monoclinic Ga₃AlAs₄ (Cm), (010) slab, 9.9 Å film | DFT-LDA | theoretical electronic band gap: 1.25 eV [expt.: Ga0.75Al0.25As (alloy, F-43m): band gap 1.81 eV (film, 300 K, direct, reflectivity)]
Hf₂Sn₂SeS₃Te₄, isolated sheet | DFT (PBE) | theoretical electronic band gap: 0.00 eV
monoclinic In₂Ga₂P₃As (Cm) | PW91 (remark: doubtful: the gap is so narrow that the bands may be crossed or inverted) | theoretical electronic band gap: 0.02 eV
tetragonal CoNi₄Al₅ (P4/m) | vdW-DF-cx | theoretical electronic band gap: 0.00 eV
trigonal ScAlN₂ (P3m1), (112̄0) slab, 10.0 Å film | DFT (PBEsol) | theoretical electronic band gap: 2.24 eV
VSe2 (P-3m1), sheet, 1 layer | rev-vdW-DF2 | theoretical electronic band gap: 0.00 eV
MoN (I4/mmm), (110) surface, 4.0 Å film | DFT-LDA | theoretical electronic band gap: 0.00 eV [expt.: bulk MoN (hexagonal, ordered, P63mc): band gap 0 eV (a metal, no gap)]
aluminium antimonide, (110) slab, 15.4 Å film | PW91 | theoretical electronic band gap: 0.61 eV [expt.: bulk AlSb (sphalerite, F-43m): band gap 1.6 eV (298 K)]
zircon-type yttrium vanadate | revPBE | theoretical electronic band gap: 3.00 eV [expt.: band gap 3.8 eV (zircon, single crystal, optical absorption and reflectance)]
tetragonal Mg₄Ag₅Cd (P4/mmm), (110) slab, 7.1 Å film | DFT (PBE) | theoretical electronic band gap: 0.00 eV
monoclinic TiTaAl₄ (P2/m), (100) slab, 12.1 Å film | DFT-LDA | theoretical electronic band gap: 0.00 eV
Be3ZnSSe3 (R3m) | PBEsol+D3(BJ)+U | theoretical electronic band gap: 2.37 eV
Pb3S2Se (Immm) | DFT (PBEsol) | theoretical electronic band gap: 0.17 eV
3R-copper indium oxide, (101̄0) slab, 5.8 Å film | revPBE+D3(BJ) | theoretical electronic band gap: 0.00 eV
PbSnS2 (Amm2), (010) surface, 8.2 Å film | DFT (PBEsol) | theoretical electronic band gap: 1.01 eV [expt.: bulk PbSnS2 (Pnma): optical gap 1.05 eV]
triclinic HfPbGeSiO₈ (P1̄) | GW (G₀W₀@PBE) | theoretical electronic band gap: 2.39 eV
orthorhombic ScCoSi (Fmmm) | r2SCAN meta-GGA | theoretical electronic band gap: 0.00 eV
TiW (P21/m), (100) surface, 10.9 Å film | DFT-LDA | theoretical electronic band gap: 0.00 eV
hexagonal tungsten(IV) sulfide (P6₃/mmc), isolated sheet, 2 layers | r2SCAN meta-GGA | theoretical electronic band gap: 1.50 eV [expt.: WS2 (2H monolayer, P63/mmc): optical gap 2.02 eV (monolayer, film, 80 K, photoluminescence)]
AlTaTe₄, isolated sheet | DFT (PBEsol) | theoretical electronic band gap: 0.00 eV
monoclinic WSSe (Pm) | DFT-LDA | theoretical electronic band gap: 0.87 eV [expt.: WSSe (P3m1): optical gap 1.84 eV (film, 1 layer, photoluminescence band centre)]
orthorhombic germanium disulphide (Fdd2) | HSE06@PBE | theoretical electronic band gap: 3.39 eV [expt.: GeS2 (phase not stated): band gap 3.4 eV]
Sn₃PbS₂Se₂, isolated sheet | HSE06 hybrid DFT | theoretical electronic band gap: 1.69 eV
thortveitite-type cadmium diarsenate, (110) slab, 16.4 Å film | DFT (PBEsol) | theoretical electronic band gap: 1.80 eV
tetragonal LiAgF₂ (P4/mmm) | revPBE+D3(BJ) | theoretical electronic band gap: 0.89 eV
tetragonal HfTi₂N₃ (I4/mmm), (110) slab, 4.3 Å film | DFT (PBEsol) | theoretical electronic band gap: 0.00 eV
zinc blende boron nitride, (110) slab, 9.0 Å film | GLLB-SC | theoretical electronic band gap: 4.58 eV [expt.: bulk BN (cubic, F-43m): band gap 6.36 eV]
In3GaSe4 (Pm), sheet, 1 layer | DFT-LDA | theoretical electronic band gap: 1.44 eV
hexagonal cadmium(II) selenide, (101̄0) slab, 11.2 Å film | HSE06@PBE | theoretical electronic band gap: 1.94 eV [expt.: bulk CdSe (hexagonal, P63mc): band gap 1.8 eV]
Co4CuSi7 (P-43m) | DFT (PBE) | theoretical electronic band gap: 0.00 eV
orthorhombic Ta₂NbC₃ (Immm), (001) slab, 14.3 Å film | DFT (PBEsol) | theoretical electronic band gap: 0.00 eV
orthorhombic InAlP₂ (Pmc2₁), (010) slab, 6.9 Å film | HSE06@PBE (remark: doubtful: the step to a band edge, which was taken from another method's bands, may not hold here) | theoretical electronic band gap: 2.29 eV [expt.: Al0.5In0.5P (alloy, F-43m): smallest direct gap 2.61 eV (film, 6e+17 carriers per cm³, p-type cladding layer in laser structure, photoreflectance)]